Simulation summary

Ac2Sc4O8IBr (I4/mmm) by MACE-MPA-0+D3(BJ) (machine-learned potential) -> V/N 17 Å3/atom
Ba1 Cd1 Pt1 (P4/nmm) by PET-MAD-S 1.6 (machine-learned potential) -> formation energy per atom -0.7 eV per atom
Ag2 Al2 Sr1 (P4/nmm) by HSEsol -> calculated VBM–CBM gap 0.0 eV
Cd1 Cs1 Sb1 (P63mc) by r2SCAN0 -> calculated smallest direct gap 1.188 eV
Ir1 Ta4 (I4/m) by HSE06 -> V/N 17 Å3/atom
ordered BaIn2.5Al1.5 (P-4m2), -0.75% biaxial strain in the (001) plane by r²SCAN -> strain energy 0.918 meV atom⁻¹, ⟨σ∥⟩ (tension positive) -0.649 GPa
Co1 Ni1 Si2 (Pmn21), +1.8% shear strain between [010] and [001] by PBEsol -> average DOS within approximately ±0.4 eV of the Fermi level 0.421 states/eV per atom, strain energy 1.751 meV atom⁻¹, shearing stress (τ) 2.689 GPa
Ba1 Fe1 P2 Pt1 (F222) by HSE06 -> formation energy per atom -0.9 eV per atom
Pb1 Ru2 Sn3 (Fmm2) by optB86b-vdW -> calculated VBM–CBM gap 0.0 eV
Fe1 Ni6 W1 (P4/mmm), at 10 GPa by LDA -> average DOS within approximately ±0.2 eV of the Fermi level 1.219 states/eV per atom, spin polarization near EF -46.22 %, highest spin moment of any atom 2.748 μB
CoGe2 (Cmce), +4.5% biaxial strain in the (100) plane by PBEsol -> V/N 15 Å3/atom
Pt1 S2 Sn1 Te2 (Imm2), +2% uniaxial strain along [010] by r²SCAN -> a-axis length 7.642 Å, unit-cell edge length b 7.999 Å, c 10.57 Å, theoretical density 6.506 g/cm^3, mean nearest-neighbor separation 2.559 Å, shortest Sn–X distance (X in the first shell) 2.596 Å
O17 Ti9 (P-1), -2% biaxial strain in the (010) plane by PET-OMat-S (machine-learned potential) -> V/N 11 Å3/atom [measured: unstrained O17 Ti9 (P-1): volume = 10.45 Å³/atom (diffraction)]
As1 Ir1 Te1 (Pca21), -1.5% uniaxial strain along [010] by HSE06 -> calculated smallest direct gap 1.874 eV, median optical transition energy 4.649 eV, strain energy 4.436 meV atom⁻¹, uniaxial stress σ (positive in tension) -4.847 GPa
O4 U1 Y1 (P4/mmm), +2.4% biaxial strain in the (001) plane, other dimensions held by PBEsol -> highest spin moment of any atom 1.088 μB, strain energy 22.12 meV atom⁻¹, ⟨σ∥⟩ (tension positive) 11.71 GPa
Au1 Mo2 Se4 (Fd-3m), on the lattice of Cr2AuSe4 by PBEsol+DMFT -> largest long-lived d-shell local moment in the paramagnetic state 1.768 μB, maximum equal-time d-shell moment 2.416 μB
Au2 Ni1 Sn4 (R-3m), on the lattice of PdAu2Sn4 by optPBE-vdW -> average DOS within approximately ±0.2 eV of the Fermi level 0.474 states/eV per atom
ordered In0.4Ga0.6N (R3m) by PET-MAD-S 1.6 (machine-learned potential) -> elastic constant C44 63.19 GPa, ν_VRH 0.294, empirical-model Hv 11.75 GPa, polycrystalline longitudinal sound velocity 6.411 km s⁻¹, isotropic aggregate VS 3.464 km s⁻¹, Debye temperature from elastic wave velocities 489.2 K
Mn1 Pt2 Ta1 (I4/mmm) by PET-OMat-S (machine-learned potential) -> elastic constant C44 130.8 GPa, ν_VRH 0.271, polycrystalline longitudinal sound velocity 4.488 km s⁻¹, isotropic aggregate VS 2.515 km s⁻¹, Debye temperature from elastic wave velocities 336.0 K
Mo1 Nb1 Pt6 (P4/mmm), -1% biaxial strain in the (001) plane by PET-OMat-S (machine-learned potential) -> V/N 16 Å3/atom
BaTa4C6 (P4/mmm) by PBEsol -> calculated VBM–CBM gap 0.0 eV
Ge2BiSbSe6 (Cm) by PET-MAD-S 1.6 (machine-learned potential) (remark: without LO-TO splitting) -> maximum zone-center phonon frequency (no LO-TO splitting) 196 cm⁻¹
PdPt3Se8 (R-3) by PET-OMat-S (machine-learned potential) -> V/N 20 Å3/atom
Al5 Pd1 Tb1 (P4/mmm) by HSE06 -> isotropic aggregate VS 3.594 km s⁻¹, Debye temperature from elastic wave velocities 449.8 K
Fe1 Ga1 Ni2 (P4/mmm), at 7.5 GPa by mTASK -> magnetic moment 0.9 μB per atom [measured: Fe1 Ga1 Ni2 (orthorhombic martensite) at ambient pressure: saturation moment per atom = 0.792 μB (5 K)]
Mg2SnSe4 (Cmc21) by PBEsol -> formation energy per atom -0.8 eV per atom
Cd5 Hg2 Se2 Te5 (R3m) by SevenNet-l3i5+D3(BJ) (machine-learned potential) -> lowest ω_opt(Γ) (< 0 if imaginary) 13.14 cm⁻¹
Al3 Mn2 Ru1 (P4/mmm) by r²SCAN -> magnetic moment 1.0 μB per atom
Co1 Mg3 O4 (Cmmm) by PBEsol (remark: without LO-TO splitting) -> maximum zone-center phonon frequency (no LO-TO splitting) 559 cm⁻¹
Cu2 Mg1 Se4 Si1 (Pmn21), -0.5% uniaxial strain along [010] by HSE06 -> a-axis length 7.994 Å, unit-cell edge length b 6.797 Å, c 6.541 Å, theoretical density 4.629 g/cm^3, mean nearest-neighbor separation 2.354 Å, shortest Se–X distance (X in the first shell) 2.280 Å [measured: Cu2 Mg1 Se4 Si1 (Pmn21): a = 7.953, b = 6.797, c = 6.507 Å (293 K, diffraction, on the paper's own axes); unstrained Cu2 Mg1 Se4 Si1 (orthorhombic, Pmn21): density = 4.676 g/cm³ (single crystal, calculated from X-ray cell)]
Cu4 Ga4 Hf1 Pd4 Ti2 Zr1 (I-42m), at 7.5 GPa by r²SCAN -> V/N 14 Å3/atom
Nb2NiBi (P21/m) by r2SCAN+SOC -> calculated VBM–CBM gap 0.0 eV